Computed values

| Formula | Symmetry | System | Method | Remark | Result | experiment |
|---|---|---|---|---|---|---|
| triclinic AlIn$_5$WO$_{12}$ | P1, #1 | - | TPSS | - | calculated bandgap energy 2.42 eV | - |
| monoclinic PdNi$_3$Ge$_2$Si$_2$ | Pm, #6 | Bi on the Ge site (next to 2 Ge, 4 Ni and 2 Pd), 25% Bi | DFT (r2SCAN) | - | DOS within ~0.4 eV of E$_F$ 0.334 states/eV per atom | - |
| orthorhombic TiTaAl$_4$ | Amm2, #38 | - | DFT (r2SCAN) | - | DOS within ~0.4 eV of E$_F$ 0.393 states/eV per atom | - |
| cubic B$_4$P$_3$N | Pm$\bar{3}$m, #221 | - | DFT-PBE | - | incompressibility 182 GPa | - |
| Ti2Pt2SiGe | P-4m2 | Ir substituting for Pt, 1 in 8 | DFT-PBEsol | doubtful | total spin moment m$_s$ of the cell 0.349 μ_B; maximum site-projected spin moment 0.037 μ_B | - |
| Hg$_6$Si$_2$O$_7$ | - | Zn on the Hg site (site 2 of 2) in a sheet, 8.33% Zn | DFT-PBE | - | ionization energy 5.65 eV | - |
| hexagonal TaPbS$_2$ | P6$_3$/mmc, #194 | - | PET-OMAD-S (machine-learned potential) | - | formation energy per atom -0.95 eV atom⁻¹ | - |
| cubic spinel CdIn$_2$O$_4$ | - | neutral O vacancy, 28-atom cell | HSE06@PBE | - | calculated largest spacing between adjacent energy levels near the Fermi level 0.677 eV; calculated E$_{gap}$ (HOMO-LUMO) 0.620 eV | - |
| monoclinic Sb$_2$SeTe$_2$ | Pm, #6 | sheet, 1 layer | PBE+D3(BJ) | - | average electron effective mass 0.11 mₑ | - |
| monoclinic Ti$_3$WSi$_8$ | C2, #5 | - | DFT-PBE | - | DOS within ~0.4 eV of E$_F$ 0.403 states/eV per atom | - |
| monoclinic Al$_4$GeO$_8$ | C2/m, #12 | (001) face, 15.1 Å film | LAK | - | E$_{vac}$ − E$_{CBM}$ 3.96 eV | - |
| orthorhombic SiGe | Ama2, #40 | (010) face, 11.1 Å film, hydrogen-capped | DFT-PBEsol | - | E$_{vac}$ − E$_{CBM}$ 3.73 eV | - |
| rock-salt HfN | Fm$\bar{3}$m, #225 | - | DFT-PBEsol | - | atomic volume 11.3 Å³ per atom | volume 11.53 Å³/atom (diffraction) |
| HfTiN2Cl2 | P21/m | sheet, 2 layers | rev-vdW-DF2 | - | ionization energy 6.61 eV | - |
| wurtzite SiC | - | (10$\bar{1}$0) face, 10.6 Å film, hydrogen-capped | DFT-PBEsol | - | calculated bandgap energy 2.63 eV | bulk SiC (2H, P63mc): band gap 3.2 eV |
| trigonal Mo$_2$S$_3$Te | P3m1, #156 | neutral Mo vacancy (next to 3 S and 3 Te), 24-atom cell, from the pure elements | vdW-DF | doubtful: it includes the strain energy of another functional's geometry | formation energy 2.83 eV | - |
| WMoN2 | P63/mmc | neutral N vacancy, 32-atom cell, from the pure elements | PET-OMat-S (machine-learned potential) | - | formation energy 1.00 eV | - |
| Pt$_2$GeSi | - | (001) film, about 7 Å thick (on the ordered crystal's own axes), with V for the outermost Ge | DFT-PBEsol | - | workfunction 4.65 eV | - |
| Ba2Sn | Pnma | - | PET-OMAD-S+D3(BJ) (machine-learned potential) | doubtful: it relaxed to a cell whose proportions differ from the given one's by over 8% | atomic volume 38.2 Å³ per atom | - |
| hexagonal Mn$_6$SnBi | P$\bar{6}$m2, #187 | neutral Mn vacancy (10-fold site), 24-atom cell | DFT-PBE | - | mean outward NN displacement Δr around the defect -0.006 angstrom; maximum host-atom displacement 0.162 angstrom | - |
| ZrSiO4 | I41/amd | (110) surface, 4.7 Å film | DFT (r2SCAN) | - | ionization energy 8.09 eV | - |
| MoS2 | - | sheet | DFT (r2SCAN) | - | E$_{vac}$ − E$_{CBM}$ 4.39 eV | - |
| orthorhombic Sc$_2$Ta$_2$GaAs | F222, #22 | (110) face, 6.8 Å film | DFT-PBE | - | surface formation energy 1.79 J/m^2 | - |
| trigonal TiSSe | P3m1, #156 | sheet, 3 layers | PBE+D3(BJ) | doubtful | workfunction 5.51 eV | - |
| CdI2-type HfSe$_2$ | - | sheet, 4 layers | PBE+D3(BJ) | - | cleavage energy 0.48 J/m^2 | - |
| beta-Li$_3$N | P6$_3$/mmc, #194 | - | DFT-PBEsol | - | a-axis length 3.524 angstrom; lattice constant c 6.270 angstrom | a = 3.552, c = 6.31 Å (experimental value quoted from Beister et al. 1988) |
| Sn3C2Ge | P3m1 | (11-20) surface, 5.6 Å film | DFT-PBEsol | - | ⟨d$_{NN}$⟩ 2.147 angstrom; film thickness measured between the outermost atomic centers 5.005 angstrom; minimum atomic pair distance r$_{min}$ 1.373 angstrom | - |
| rutile TiO$_2$ | - | (001) face, 8.8 Å film | MACE-MPA-0 (machine-learned potential) | - | surface formation energy 0.98 J/m^2 | TiO2 (rutile, P42/mnm): mean surface energy 2.2 J/m² (anhydrous surface) |
| orthorhombic Cs$_2$S$_3$ | Cmc2$_1$, #36 | (100) face, 7.6 Å film | DFT-PBE | doubtful: it includes the strain energy of another functional's geometry | surface formation energy 0.18 J/m^2 | - |
| triclinic Zn$_4$Ge$_2$SnSiN$_8$ | P1, #1 | - | DFT-PBE | - | crystal density 5.791 g/cm³; ⟨d$_{NN}$⟩ 1.895 angstrom; a-axis length 5.262 angstrom; unit-cell parameter b 5.560 angstrom; lattice constant c 6.524 angstrom; average distance between Si and its 4 nearest neighbours 1.771 angstrom | - |
| Mg6S2Se3Te | P3m1 | P substituting for S (site 1 of 2), 1 in 6 | DFT-PBEsol | - | a-axis length 4.192 angstrom; lattice constant c 20.50 angstrom; average bond length at the dopant site (4 nearest neighbors) 2.509 angstrom; per-atom volume change ΔV/V$_0$ 0.164 % | - |
| tetragonal SnBi | I$\bar{4}$m2, #119 | (100) face, 12.4 Å film | DFT-PBE | - | workfunction 4.01 eV | - |